Simulation summary

Within PBEsol, HfZrTi2O8 (space group Pmm2) (remark: without LO-TO splitting) is found to have a highest zone-center phonon frequency of 685 cm-1.
Within PBE, γ-titanium aluminide (remark: without LO-TO splitting) is found to have a highest zone-center phonon frequency of 303 cm-1.
Within RPBE, TiSi (titanium monosilicide) (space group Cmmm, no. 65) (+3% equibiaxial strain in (010)) (remark: without LO-TO splitting) is found to have a highest zone-center phonon frequency of 321 cm-1.
Within vdW-DF-cx, LiMgAuSn (space group F-43m, no. 216) (remark: without LO-TO splitting) is found to have a highest zone-center phonon frequency of 310 cm-1.
Within r2SCAN, CaMg$_2$Bi$_2$ (space group P-3m1, no. 164) (uniaxial [1-100] strain of +1%, laterally clamped) (remark: without LO-TO splitting) is found to have a highest zone-center phonon frequency of 239 cm-1.
Within r2SCAN, TlGaSb$_2$ (space group P-4m2, no. 115) (remark: without LO-TO splitting) is found to have a highest zone-center phonon frequency of 208 cm-1.
YMg$_2$ (space group P6$_3$/mmc, no. 194) was studied in MACE-MPA-0 (machine-learned potential) (remark: without LO-TO splitting), where its highest zone-center phonon frequency equals 285 cm-1.
Within rev-vdW-DF2, 3R-tantalum disulfide (space group R3m, no. 160) (pressure: 0.5 GPa) (remark: without LO-TO splitting) is found to have a highest zone-center phonon frequency of 395 cm-1. Measurements on TaS2 (2H, P63/mmc) at ambient pressure find a highest zone-centre phonon of 400 cm⁻¹ (Raman spectroscopy).
Within PET-OMat-S (machine-learned potential), Sc$_2$ZnPb (space group P4/mmm, no. 123) (+4.5% axial strain in the [100] direction) (remark: without LO-TO splitting) is found to have a highest zone-center phonon frequency of 215 cm-1.
Within PBE, c-boron nitride (+3% (111) biaxial strain, out-of-plane dimension fixed) (remark: without LO-TO splitting) is found to have a highest zone-center phonon frequency of 1014 cm-1. Measurements on unstrained BN (zinc blende, F-43m) find a highest zone-centre phonon of 1055 cm⁻¹ (UV Raman).
Within PET-OMAD-S (machine-learned potential), a sheet of InI3 (remark: without LO-TO splitting) is found to have a highest zone-center phonon frequency of 173 cm-1.
Si$_3$Ge$_2$Sn (space group P3m1, no. 156) (+3.6% (0001) biaxial strain, out-of-plane dimension fixed) was studied in PET-OMat-S (machine-learned potential) (remark: without LO-TO splitting), where its highest zone-center phonon frequency equals 387 cm-1.
CdZnSSe (space group R3m) was studied in r2SCAN (remark: without LO-TO splitting), where its highest zone-center phonon frequency equals 277 cm-1.
Within vdW-DF-cx, MgZn$_2$O$_3$ (space group P3m1, no. 156) (+0.75% equibiaxial strain in (0001)) (remark: without LO-TO splitting) is found to have a highest zone-center phonon frequency of 585 cm-1.
Ba2AgAuP2 (space group P-6m2) was studied in PET-OMat-S (machine-learned potential) (remark: without LO-TO splitting), where its highest zone-center phonon frequency equals 203 cm-1.
A free-standing 2D crystal of Cd$_2$AsI was studied in PET-OMat-S (machine-learned potential) (remark: without LO-TO splitting), where its highest zone-center phonon frequency equals 200 cm-1.
Rb4PtPd (space group R-3m) was studied in PET-OMat-S (machine-learned potential) (remark: without LO-TO splitting), where its highest zone-center phonon frequency equals 73 cm-1.
SnGe3Si2P8 (space group Pm) was studied in MACE-MPA-0 (machine-learned potential) (remark: without LO-TO splitting), where its highest zone-center phonon frequency equals 494 cm-1.
MgGeN$_2$ (magnesium germanium nitride) (space group R3m, no. 160) was studied in PET-OMat-S (machine-learned potential) (remark: without LO-TO splitting), where its highest zone-center phonon frequency equals 784 cm-1.
Within PBE, pyrite-type MgTe2 (space group Pa-3) (+0.75% biaxial strain in the (111) plane) (remark: without LO-TO splitting) is found to have a highest zone-center phonon frequency of 208 cm-1.
Within PBE, NbP (space group P-6m2) (remark: without LO-TO splitting) is found to have a highest zone-center phonon frequency of 357 cm-1. Measurements on NbP (I41md) find a highest zone-centre phonon of 391 cm⁻¹ (single crystal, Raman at room temperature).
SbNbS$_4$ (space group P-6m2, no. 187) (+2% (0001) biaxial strain, out-of-plane dimension fixed) was studied in PBE+D3(BJ) (remark: without LO-TO splitting), where its highest zone-center phonon frequency equals 360 cm-1.
Within r2SCAN, InGaAl2Sb4 (space group Pmm2) (remark: without LO-TO splitting) is found to have a highest zone-center phonon frequency of 319 cm-1.
Cd$_4$SSe$_3$ (space group P3m1, no. 156) was studied in PET-OMat-S (machine-learned potential) (remark: without LO-TO splitting), where its highest zone-center phonon frequency equals 258 cm-1.
WGe$_2$ (tungsten digermanide) (space group I4/mmm, no. 139) (pressure: 4.5 GPa) was studied in PBEsol (remark: without LO-TO splitting), where its highest zone-center phonon frequency equals 278 cm-1.
Within vdW-DF, B4 magnesium oxide (-1.5% equibiaxial strain in (11-20)) (remark: without LO-TO splitting) is found to have a highest zone-center phonon frequency of 519 cm-1. As measured, unstrained MgO (rocksalt, Fm-3m) has a highest zone-centre phonon of 396 cm⁻¹ (single crystal, 300 K, infrared spectroscopic ellipsometry).
Within PBE, Ga$_4$P$_3$As (space group Amm2, no. 38) (remark: without LO-TO splitting) is found to have a highest zone-center phonon frequency of 344 cm-1.
CdZnSe$_2$ (space group R3m, no. 160) (+2% equibiaxial strain in (0001)) was studied in PET-OMAD-S+D3(BJ) (machine-learned potential) (remark: without LO-TO splitting), where its highest zone-center phonon frequency equals 218 cm-1.
Within PBE, LiH (lithium hydride) (space group Fm-3m, no. 225) (strained +5.4% in shear between [110] and [001]) (remark: without LO-TO splitting) is found to have a highest zone-center phonon frequency of 591 cm-1. Experiment gives unstrained LiH (Fm-3m) a highest zone-centre phonon of 592 cm⁻¹ (zone-centre TO phonon).
Within PBE, In$_2$PAs (space group P-4m2, no. 115) (remark: doubtful: the k-mesh, or the interpolation on it, may be too coarse; without LO-TO splitting) is found to have a highest zone-center phonon frequency of 277 cm-1.
Within WC, Pb$_2$OS (space group R-3m, no. 166) (remark: without LO-TO splitting) is found to have a highest zone-center phonon frequency of 285 cm-1.
Ga$_2$Al$_2$PSb$_3$ (space group Pm, no. 6) was studied in MACE-MPA-0+D3(BJ) (machine-learned potential) (remark: without LO-TO splitting), where its highest zone-center phonon frequency equals 408 cm-1.